Compound  Space group  Case  Functional  Remark  Result  measured
monoclinic CaGe₂O₅  -  -  hybrid DFT (HSE06)  -  atomic volume 11.4 Å³ per atom  CaGe2O5 (P1): volume = 11.28 Å³/atom (diffraction)
CaCuAs  P63/mmc  -  DFT (r2SCAN)  doubtful: the gap is so narrow that the bands may be crossed or inverted  theoretical minimum direct energy gap 0.888 eV  -
NbW  Amm2, #38  under uniaxial strain of +1.6% in the [001] direction  DFT (r2SCAN)  -  density of states within about 0.2 eV of the Fermi energy 0.634 states/eV per atom; elastic strain energy 1.721 meV atom⁻¹; uniaxial stress (+ tensile, − compressive) 2.466 GPa  -
MoNZr₂  Immm, #71  -  DFT-PBEsol  -  atomic volume 16.2 Å³ per atom  -
AuCuNNi₂  P4/mmm, #123  -  DFT-PBEsol  -  atomic volume 11.0 Å³ per atom  -
ordered Pt₂Ge₀.₅Si₀.₅  P4/mmm, #123  -  hybrid DFT (HSE06)  -  density of states within about 0.2 eV of the Fermi energy 0.185 states/eV per atom  -
BaLi4Sb2  R-3m  -  DFT-PBEsol  -  harmonic mean of the directional hole effective masses 0.310 m_0  -
GeNiTi  P-62m, #189  -  DFT (r2SCAN)  -  unit-cell parameter a 6.209 Å; unit-cell edge length c 3.698 Å; theoretical density 7.230 g/cc; mean nearest-neighbour distance 2.460 Å; shortest Ni nearest-neighbour distance 2.375 Å; distance from Ni to its farthest first-shell neighbor 2.941 Å  GeNiTi (NiTiSi type, Pnma): density = 7.11 g/cm³ (293 K, X-ray density, X-ray diffraction)
AgFeSnSe4  Imma  +2% biaxial strain in the (001) plane  DFT-PBEsol  -  density of states within about 0.4 eV of the Fermi energy 0.631 states/eV per atom; spin polarization near the Fermi level -48.94 %; max. atomic spin moment m_s 0.929 Bohr magnetons; elastic strain energy 3.948 meV atom⁻¹; mean biaxial stress (tension positive) 1.482 GPa  -
C₇H₅As  Pc, #7  -  rVV10  -  compression modulus 9 GPa  -
stannite CdCu₂SiTe₄  -  -3% (100) biaxial strain  DFT (LDA)  -  theoretical minimum direct energy gap 0.344 eV  -
CsH₂O₈P₂Sc  P2₁/c, #14  under uniaxial strain of +3% in the [100] direction  DFT (r2SCAN)  without LO-TO splitting  highest phonon wavenumber at q = 0 (without LO–TO splitting) 3641 cm-1  -
FFeO  P4₁2₁2, #92  -  DFT-PBEsol  not the ground state; doubtful  second-order elastic constant C44 58.29 GPa; VRH Poisson's ratio 0.240; polycrystalline longitudinal sound velocity 5.819 km/s; v_t (polycrystal) 3.403 km/s; elastic Debye temperature θ_D 519.6 K  -
CrRh₅  P4/mmm, #123  -  AM05  -  density of states within about 0.2 eV of the Fermi energy 1.166 states/eV per atom  -
OSr  P6₃/mmc, #194  -  DFT (r2SCAN)  -  onset energy of strong light absorption (abs. coeff. 10/μm) 4.253 eV; reflectance at 589 nm 10.77 %; index of refraction n for 589 nm light 1.977; optical extinction coefficient at a wavelength of 589 nm 0.000; index of refraction n for 193 nm light 1.786; optical extinction coefficient at a wavelength of 193 nm 0.942  OSr (Fm-3m): refractive index = 1.87 (at 589.3 nm, 293 K)
Ag₅NbZn₄  P4/mmm, #123  -  hybrid DFT (HSE06)  -  theoretical band gap E_g 0.00 eV  -
HfMn₄Sc₅  P4/mmm, #123  -  PET-OMat-S (machine-learned potential)  doubtful: it relaxed to a cell whose proportions differ from the given one's by over 8%; without LO-TO splitting  highest phonon wavenumber at q = 0 (without LO–TO splitting) 200 cm-1  -
In3GaTe4  -  sheet, -0.75% uniaxial strain along a shortest lattice vector  DFT-PBEsol  doubtful  IP 5.47 eV  -
La3Cu2Ga2  C2/m  -  DFT (r2SCAN)  -  atomic volume 24.9 Å³ per atom  -
NbPd₂Pt₅  I4/mmm, #139  using the NbPt₅Cu₂ cell parameters  DFT (r2SCAN)  -  mean nearest-neighbour distance 2.694 Å; average Pd-site bond length (12 nearest neighbors) 2.758 Å  -
AlAu₇  P2/m, #10  -  EAM (force field)  without LO-TO splitting  highest phonon wavenumber at q = 0 (without LO–TO splitting) 212 cm-1  -
CHf₂Se MAX phase  -  +2.4% (0001) biaxial strain  PET-MAD-S 1.6 (machine-learned potential)  -  elastic strain energy 17.73 meV atom⁻¹; mean biaxial stress (tension positive) 7.323 GPa  -
Mg₅Zn  Amm2, #38  +1% (100) biaxial strain  DFT (r2SCAN)  -  distance from Mg to its farthest first-shell neighbor 3.319 Å; lattice strain perpendicular to the (100) planes -0.363 %  -
K2UF6  P-62m  -  HISS  -  atomic volume 15.5 Å³ per atom  volume = 15.49 Å³/atom (diffraction)